Simulation summary

When perovskite rubidium manganese trifluoride [Pm-3m, #221] is calculated with r²SCANh (remark: in its own antiferromagnetic order), the magnetic moment is 0.0 μ_B/atom.

When neodymium zirconium oxide [Fd-3m, #227] is calculated with revTPSS, the length of lattice vector a is 10.709 Å. In the lab, Nd2Zr2O7 (Fd-3m) shows a = 10.691 Å (cubic pyrochlore, 300 K, powder XRD).

We ran HSE06+D3 on 1T-vanadium(IV) selenide and found that its volume per atom is 19 Å³/atom.

We ran r²SCAN on SnMnPd<sub>2</sub> [Fm-3m, #225] and found that its cohesive energy E<sub>coh</sub> is 4.19 eV per atom.

When franklinite (ZFO) is calculated with r²SCAN+D3, the spin moment per Fe atom is 3.89 μ_B and the spin moment per O atom is 0.10 μ_B. In experiments on it, the ordered moment is 4 μB (spinel, for Fe, extrapolated to 0 K).

We ran HSE06 on InKSe<sub>2</sub> [C2/c, #15] and found that its calculated VBM–CBM gap is 2.5 eV. In the lab, InKSe2 (C2/c) shows an optical gap of 2.71 eV (at an unstated temperature, from a Tauc plot of absorption, on a film).

We ran r²SCAN+rVV10 on TaTl<sub>3</sub>S<sub>4</sub> [I-43m, #217] and found that its volume per atom is 28 Å³/atom. In the lab, it shows a volume of 28.20 Å³/atom (diffraction).

When rock-salt caesium fluoride is calculated with r²SCAN+D4, the aggregate shear modulus is 10.8 GPa, the polycrystalline elastic modulus E is 28.6 GPa, the isotropic transverse contraction ratio is 0.321, the elastic modulus C<sub>11</sub> is 52.9 GPa, the elastic modulus C<sub>12</sub> is 13.4 GPa and the elastic modulus C<sub>13</sub> is 13.4 GPa. Experimentally, it has a shear modulus of 9.61 GPa (NaCl structure, polycrystal, 298 K, Voigt-Reuss-Hill average of single-crystal constants, from single-crystal elastic constants), a Young's modulus of 25.41 GPa (NaCl structure, polycrystal, 298 K, Voigt-Reuss-Hill average of single-crystal constants, from single-crystal elastic constants), a Poisson's ratio of 0.318 (Voigt-Reuss-Hill average of Haussühl's measured elastic constants), a C11 of 44.06 GPa (NaCl structure, single crystal, 298 K, adiabatic, ultrasonic) and a C12 of 13.8 GPa (NaCl structure).

We ran LAK on tetragonal Pb<sub>2</sub>CsBr<sub>5</sub> and found that its calculated VBM–CBM gap is 3.6 eV. As measured, it has an optical gap of 3.54 eV (tetragonal layered, powder, solid-state electronic absorption).

When RbPSe<sub>6</sub> [Pca2<sub>1</sub>, #29] is calculated with HSE06+D3, the length of lattice vector a is 11.597 Å, the unit-cell edge length b is 6.727 Å and the c is 11.101 Å. Experimentally, it has a = 11.776, b = 6.858, c = 11.46 Å (293 K, diffraction, on the paper's own axes).

When copper iron diselenide [P-42m, #111] is calculated with RPBE, the volume per atom is 23 Å³/atom. In experiments on CuFeSe2 (P-42c), the volume is 21.12 Å³/atom (diffraction).

When KInTe<sub>2</sub>O<sub>6</sub> [Pnma, #62] is calculated with RPBE, the length of lattice vector a is 14.056 Å, the unit-cell edge length b is 5.961 Å and the c is 9.021 Å. Experimentally, it has a = 13.304, b = 5.834, c = 8.251 Å (298 K, diffraction, on the paper's own axes).

We ran LDA on Zn2In2S5 [R3m] and found that its length of lattice vector a is 3.814 Å and its c is 44.795 Å. Experimentally, it has a = 3.85, c = 46.27 Å (diffraction).

We ran r²SCAN+rVV10 on cubic disodium tungstate and found that its calculated VBM–CBM gap is 5.7 eV.

When zinc-blende aluminium phosphide [F-43m, #216] is calculated with PBEsol, Reuss's bound at 300 K, on the crystal relaxed again in that, the K<sub>0</sub> is 85 GPa. In experiments on AlP (F-43m), the bulk modulus is 95 GPa.

When Mn<sub>2</sub>Ti [P6<sub>3</sub>/mmc, #194] is calculated with r²SCAN+D4, the spin moment per Ti atom is 0.47 μ_B and the spin moment per Mn atom is 2.80 μ_B.

When Na3Sn2ClF6 [R-3c] is calculated with r²SCAN+D3, the volume per atom is 16 Å³/atom.

We ran RPBE on FePb<sub>4</sub>Sb<sub>6</sub>S<sub>14</sub> [P2<sub>1</sub>/c, #14] (remark: it relaxed far from the starting structure) and found that its length of lattice vector a is 4.081 Å, its unit-cell edge length b is 21.343 Å, its c is 17.140 Å and its lattice angle β is 91.91 degrees.

When CsCl-type thallous bromide (based on the r²SCAN-rVV10 crystal structure) is calculated with PBEsol with ACBN0's U's, the calculated VBM–CBM gap is 2.5 eV. When it is measured, the band gap is 2.68 eV (CsCl type).

When EuSe2 [I4/mcm] is calculated with revPBE, the heat of formation is -1.3 eV per atom.

We ran PBE0 on Mn<sub>2</sub>Ta [P6<sub>3</sub>/mmc, #194] and found that its heat of formation is 0.1 eV per atom. In the lab, Mn2Ta (P63/mmc) shows a formation enthalpy of -43.51 kJ/mol (C14 Laves, MgZn2-type, high-temperature direct synthesis calorimetry).

We ran r²SCAN+D4 on wolframite-type magnesium tungsten oxide and found that its elastic modulus C<sub>33</sub> is 303 GPa, its elastic modulus C<sub>44</sub> is 79.2 GPa and its elastic modulus C<sub>66</sub> is 47.1 GPa.

We ran r²SCAN on neodymium aluminum oxide perovskite [R-3c, #167] and found that its heat of formation is -3.6 eV per atom. In the lab, NdAlO3 (R-3c) shows a formation enthalpy of -1794.1 kJ/mol (perovskite, 298 K).

We ran PBE on rock-salt yttrium monosulphide and found that its heat of formation is -2.0 eV per atom.

We ran HSE06 on tungsten(VI) oxytetrachloride [I4, #79] and found that its volume per atom is 30 Å³/atom. In the lab, it shows a volume of 23.94 Å³/atom (diffraction).

We ran CAM-B3LYP on weissbergite (TlSbS2) [P-1] (on the r2SCAN+rVV10 structure) and found that its calculated smallest direct band-gap energy E<sub>g</sub>,dir is 4.38 eV. When it is measured, the smallest direct gap is 1.69 eV (300 K, reflectivity).

We ran MS2 on LaNiO2 [P4/mmm] and found that its heat of formation is -2.3 eV per atom.

We ran vdW-DF2 on rock-salt CaO [Fm-3m] and found that its compressional wave velocity v<sub>p</sub> is 7.97 km s⁻¹, its transverse sound speed c<sub>T</sub> is 4.81 km s⁻¹ and its Debye characteristic temperature is 650 K. In the lab, it shows a longitudinal speed of sound of 8.211 km/s (rock salt, 298 K, Hill average of single-crystal constants, pulse ultrasonics), a transverse speed of sound of 4.92 km/s (rock salt, 298 K, Hill average of single-crystal constants, ultrasonic pulse) and a Debye temperature of 648 K (from elastic constants at 80-270 K).

We ran vdW-DF2 on 2H-tin(IV) sulfide [P-3m1, #164] and found that its elastic modulus C<sub>33</sub> is 24.3 GPa, its elastic modulus C<sub>44</sub> is 7.0 GPa and its elastic modulus C<sub>66</sub> is 34.6 GPa. In experiments on SnS2 (P-3m1), the C33 is 39 GPa (2H (also labelled 1T), trigonal berndtite, single crystal, 295 K, rho*v_L^2 from time-domain Brillouin scattering velocity).

When braunite Mn<sub>7</sub>SiO<sub>12</sub> is calculated with rev-vdW-DF2 (remark: in its own antiferromagnetic order), the magnetic moment is 0.0 μ_B/atom.

We ran vdW-DF-cx on α-Ti [P63/mmc] and found that its volume per atom is 17 Å³/atom. In the lab, Ti (P63/mmc) shows a volume of 17.66 Å³/atom (diffraction).

We ran MS2 on zircon-type holmium orthophosphate (remark: without LO-TO splitting) and found that its highest phonon wavenumber at q = 0 (without LO–TO splitting) is 1054 cm-1. Experimentally, it has a highest zone-centre phonon of 1057 cm⁻¹ (Raman).